Computed values

crystal & space group & system & experiment & theory & remark & computed VBM–CBM gap [eV] \\
\hline
GaAlO3 & R-3 & - & GaAlO3 (alloy, R-3c): band gap = 6.45 eV (film, XPS energy-loss onset) & HSE06@PBE & - & 5.48 \\
LaScO3 & P3m1 & - & LaScO3 (Pnma): band gap = 6.0 eV (onset of optical conductivity) & HSEsol & - & 5.13 \\
tetragonal silver aluminum telluride (AgAlTe$_{2}$) & I$\bar{4}$2d & - & band gap = 2.27 eV (chalcopyrite, direct) & HSE06@PBE & - & 1.99 \\
GaB4P5 & Imm2 & at 0.5 GPa & - & PBE0@PBE & doubtful: the step to a band edge, which was taken from another method's bands, may not hold here & 1.62 \\
orthorhombic N$_{2}$NbTa & Pmm2 & P = 10 GPa & - & revPBE & - & 0.00 \\
hexagonal CrMo$_{2}$N$_{4}$V & P$\bar{6}$m2 & shear strain of +1.8% between the [11$\bar{2}$0] and [0001] directions & - & GGA-PBE & - & 0.00 \\
trigonal SeTe$_{3}$W$_{2}$ & P3m1 & ε$_{biax}$ = -2.4% in the (0001) plane, all other strains zero & - & rev-vdW-DF2 & - & 0.66 \\
tetragonal GaLa$_{2}$O$_{6}$Ti & P4/mmm & - & - & WC & - & 0.00 \\
rhombohedral CNVW & R3m & uniaxial [0001] strain of -2% & - & r²SCAN & - & 0.00 \\
Zn2ScAl3O8 & R-3m & - & - & HSE & - & 5.44 \\
monoclinic BN$_{2}$Sb & Cm & P = 12 GPa & - & rev-vdW-DF2 & - & 0.00 \\
tetragonal Al$_{2}$MgO$_{6}$Pb & P4/mmm & P = 1.5 GPa & - & GGA-PBEsol & - & 0.00 \\
CaPd2As2 & I4/mmm & -4.5% biaxial strain in the (001) plane & unstrained CaPd2As2 (I4/mmm): band gap = 0 eV (a metal, no gap) & GGA-PBEsol & - & 0.00 \\
hexagonal MoSeTe & P6$_{3}$mc & - & - & GW (G₀W₀@PBE) & - & 0.90 \\
tetragonal Co$_{5}$Nb$_{2}$NiTi$_{2}$ & P4/mmm & uniaxial [110] strain of -0.75% & - & GGA-PBE & - & 0.00 \\
cubic BiHfKO$_{6}$Sr & F$\bar{4}$3m & (111) biaxial strain, ε = -1.5% & - & vdW-DF-cx & - & 1.16 \\
hexagonal CLi$_{4}$OTe$_{6}$ & P$\bar{6}$2m & - & - & r²SCAN & - & 0.00 \\
C15 TaV2 & Fd-3m & +3.6% biaxial strain in the (001) plane & unstrained TaV2 (C-15, Fd-3m): band gap = 0 eV (a metal, no gap) & revPBE & - & 0.00 \\
rhombohedral AsSbSiZn & R3m & - & - & PBE+D3(BJ) & - & 0.00 \\
trigonal Re$_{2}$S$_{2}$SeTe & P3m1 & - & - & LAK & - & 0.00 \\
gallium phosphide (GaP) & - & (001) biaxial strain, ε = +1.2% & unstrained GaP (cubic, F-43m): band gap = 2.26 eV (300 K) & HSE06@PBE & - & 2.11 \\
Mo2SSe2Te & P3m1 & +1% biaxial strain in the (0001) plane & - & HSE06@PBE & - & 0.79 \\
orthorhombic AlB$_{3}$Sb$_{4}$ & Amm2 & - & - & HSE06@PBE & doubtful: the step to a band edge, which was taken from another method's bands, may not hold here & 0.39 \\
monoclinic Ge$_{2}$SeTe & Cm & ordered, space group Cm, 50% unlike pairs & - & HSE06@PBE & - & 0.80 \\
HfWSi2 & P4/mmm & - & - & r²SCAN & - & 0.00 \\
tetragonal tungsten triselenide (WSe$_{3}$) & P4/ncc & (001) biaxial strain, ε = -1.5% & - & HSE06@PBE & - & 0.78 \\
tetragonal hafnium oxide (HfO$_{2}$) & P4$_{2}$/nmc & P = 12 GPa & HfO2 (phase not stated): band gap = 6.0 eV (gate oxide) & GW (G₀W₀@PBE) & - & 6.25 \\
LuAg & Pm-3m & - & band gap = 0 eV (B2 (CsCl type), a metal, no gap) & WC & - & 0.00 \\
NaCl-type magnesium telluride & - & (001) biaxial strain, ε = +1.5% & unstrained MgTe (zincblende, F-43m): band gap = 3.4 eV (direct, low temperature) & HSE06@PBE & - & 0.96 \\
rhombohedral Bi$_{2}$SeTe$_{2}$ & R3m & - & Bi2SeTe2 (kawazulite, rhombohedral tetradymite-type, R-3m): band gap = 0.3 eV (single crystal, 295 K, infrared reflectance with Kramers-Kronig analysis) & B3PW91 & - & 1.06 \\
KZnLaH6 & P3m1 & +4.5% shear strain between [0001] and [1-100] & - & PBE0@PBE & - & 3.51 \\
Ba3SrNb2O9 & P-3m1 & - & - & r²SCAN & - & 3.33 \\